Calculated properties

## Bi₃SbSe₃Te₃ (Pm, monoclinic), 2D form, 1 monolayer
PBE0@PBE results
remark: doubtful
electron affinity: 4.34 eV

## CsRbAu2Se2 (Amm2), (010) surface, 3.6 Å film
PBE results
electron affinity: 2.51 eV

## AlGaNAs (P3m1, trigonal), (11-20) surface plane, 3.5 Å slab
LDA results
electron affinity: 3.30 eV

## LaNbO4 (I41/a), (001) surface, 8.8 Å film
PBE0@PBE results
electron affinity: 1.82 eV

## Ge₃Si (P6₃mc, hexagonal), (10-10) surface plane, slab thickness 3.4 Å, H-passivated
PBEsol results
electron affinity: 3.24 eV

## zinc-blende aluminum nitride, (1 1 0) surface plane, 7.7 Å slab
PBE+D3(BJ) results
electron affinity: 3.05 eV
expt.: AlN (P63mc): electron affinity 1.9 eV

## Zn₂MgS₃ (Cc, monoclinic), (0 1 0) surface plane, 17.2 Å slab
LDA results
electron affinity: 3.65 eV

## Sb2S3 (R-3m), sheet, 1 layer
LDA results
electron affinity: 5.41 eV

## 2H-NbLiS₂, (11-20) surface plane, 8.4 Å slab
PBEsol results
electron affinity: 4.08 eV

## BiSb₃Se₃Te₃, 2D form
PBE results
remark: doubtful
electron affinity: 4.65 eV

## diamond-cubic germanium (Fd-3m, cubic), (0 0 1) surface plane, slab thickness 4.3 Å, H-passivated
LDA results
electron affinity: 3.23 eV

## ZrTiO4 (P2/c), (001) surface, 10.2 Å film
PBEsol results
electron affinity: 3.84 eV

## hafnium titanate (C2/m, monoclinic), (1 0 0) surface plane, 12.2 Å slab
B3LYP results
electron affinity: 2.81 eV

## AlGaN₂ (P3m1, trigonal), (11-20) surface plane, 6.3 Å slab
LDA results
electron affinity: 3.87 eV

## VGaC₂ (P6₃mc, hexagonal), (10-10) surface plane, 8.6 Å slab
PBE results
electron affinity: 3.60 eV

## Bi₂Sb₄Se₆Te₃ (C2/m, monoclinic), 2D form, thickness of 2 layers
r2SCAN+D3(BJ) results
electron affinity: 4.66 eV

## Ti₂Tl₂AsPSe₁₀ (Cm, monoclinic), 2D form, thickness of 2 layers
rev-vdW-DF2 results
electron affinity: 5.00 eV

## SnHfO₄ (Pnc2, orthorhombic), (0 1 0) surface plane, 9.8 Å slab
vdW-DF-C09 results
electron affinity: 5.26 eV

## Al₃PSb₂ (Imm2, orthorhombic), (1 0 0) surface plane, 6.3 Å slab
HSE06@PBE results
electron affinity: 4.87 eV

## CdZn₂Mg₃O₆ (P31m, trigonal), (10-10) surface plane, 10.0 Å slab
r2SCAN results
electron affinity: 3.81 eV

## zinc-blende gallium phosphide, (1 1 0) surface plane, 3.8 Å slab
PBE+D3(BJ) results
electron affinity: 3.74 eV
expt.: electron affinity 3.74 eV ((110) face, photoemission ionisation energy less the band gap)

## SbPbAsO6 (P312), (11-20) surface, 5.2 Å film
PBEsol results
electron affinity: 3.63 eV

## Ge₄Te₃Se, 2D form
HSE06 results
electron affinity: 3.30 eV

## chalcopyrite magnesium germanium phosphide, (1 1 0) surface plane, 8.2 Å slab
SCAN results
electron affinity: 4.37 eV

## rock-salt magnesium selenide, (0 0 1) surface plane, 10.9 Å slab
PBEsol results
electron affinity: 3.38 eV

## tin dioxide (P3₁21, trigonal), (10-10) surface plane, 7.6 Å slab
PBE+D3(BJ) results
electron affinity: 5.82 eV
expt.: SnO2 (P42/mnm): electron affinity 4.8 eV

## TiSiC₂ (P3m1, trigonal), (11-20) surface plane, 8.1 Å slab
RPBE results
electron affinity: 3.18 eV

## 2H-SiC (P63mc), (10-10) surface, 21.4 Å film, hydrogen-capped
LDA results
electron affinity: 2.73 eV

## Sn2GeSe6, sheet
r2SCAN results
electron affinity: 5.54 eV

## AlGa₃P₂As₂ (Cm, monoclinic), (0 1 0) surface plane, 6.0 Å slab
HSE06@PBE results
electron affinity: 4.66 eV

## Ge3SSeTe (P3m1), sheet, 1 layer
r2SCAN+rVV10 results
remark: doubtful
electron affinity: 5.48 eV

## skippenite (Bi2Se2Te) (R-3m), sheet, 2 layers
PBE+D3(BJ) results
electron affinity: 4.78 eV